First-principles data

Within r2SCAN, GdGaSn2(112) (P4/mmm) is found to have a work function Φ of 3.8 eV. Pd4InSi(010) (Pmc21) was studied in r2SCAN, where its work function Φ equals 4.4 eV. Within r2SCAN, CaCo2GeN(112) (Cmcm) is found to have a work function Φ of 3.9 eV. Within r2SCAN, Cu3Au-type Pt3In(111) is found to have a work function Φ of 4.9 eV. Within r2SCAN, V6GeP(221) (Pm-3) is found to have a work function Φ of 4.0 eV. Within r2SCAN, the (110) surface of tau-MnAl (P4/mmm) is found to have a work function Φ of 4.5 eV. The (121) surface of MnIr4 (I4/m) was studied in r2SCAN, where its work function Φ equals 5.2 eV. HfTaC2(10-14) (R-3m) was studied in r2SCAN, where its work function Φ equals 3.5 eV. Within r2SCAN, the (20-1) surface of Fe6Ge5 (C2/m) is found to have a work function Φ of 4.3 eV. Within r2SCAN, the (30-31) surface of Nd2Al3Si (P6/mmm) is found to have a work function Φ of 3.6 eV. MnFeGa2(110) (P4/mmm) was studied in r2SCAN, where its work function Φ equals 4.1 eV. Within r2SCAN, L10 CoPt(201) is found to have a work function Φ of 4.8 eV. The (131) surface of VCoB3 (Cmcm) (no spin) was studied in r2SCAN, where its work function Φ equals 4.9 eV. L12 ZrIr3(110) was studied in r2SCAN, where its work function Φ equals 4.4 eV. hexagonal MnPtGa(10-12) (P63/mmc) was studied in r2SCAN, where its work function Φ equals 4.5 eV. SrAg3Sb2(11-2) (C2/m) was studied in r2SCAN, where its work function Φ equals 4.1 eV. Within r2SCAN, Ni4GeB(110) (C2/c) (NSP calculation) is found to have a work function Φ of 4.8 eV. HfMn6Sn6(0001) (P6/mmm) was studied in r2SCAN, where its work function Φ equals 4.6 eV. Ca2PtSi2(011) (Immm) was studied in r2SCAN, where its work function Φ equals 2.8 eV. Within r²SCAN+rVV10, anilite Cu7S4(101) is found to have a work function Φ of 5.3 eV. Within r2SCAN, TiGe(211) (Pnma) is found to have a work function Φ of 4.1 eV. Within r²SCAN+rVV10, the (011) surface of AgTe5 (Cmcm) is found to have a work function Φ of 4.9 eV. Ta3AlC(011) (Cmcm) was studied in r2SCAN, where its work function Φ equals 4.2 eV. Ti3V2Si3(10-12) (P63/mcm) was studied in r2SCAN, where its work function Φ equals 4.2 eV. Within r2SCAN, the (210) surface of CrNiP (Pnma) is found to have a work function Φ of 4.7 eV. The (116) surface of LaTh2Si6 (I41/amd) was studied in r2SCAN, where its work function Φ equals 3.8 eV. Experimentally, IrSi (Pnma) has a work function of 5.08 eV (photoemission in UHV). The (011) surface of MnP-type IrSi (Pnma) was studied in r2SCAN, where its work function Φ equals 4.8 eV. Within r2SCAN, Ni2GeP(011) (Pbcm) (NSP calculation) is found to have a work function Φ of 5.0 eV. The (110) surface of Ti3Bi (Cmcm) was studied in r2SCAN, where its work function Φ equals 4.0 eV. Within r2SCAN, Fe3Sn4(510) (C2/m) is found to have a work function Φ of 4.3 eV. Within r2SCAN, the (0001) surface of Tc3Co (P63/mmc) is found to have a work function Φ of 5.0 eV. Fe7Co4Ga(1-20) (P-1) was studied in r2SCAN, where its work function Φ equals 4.8 eV.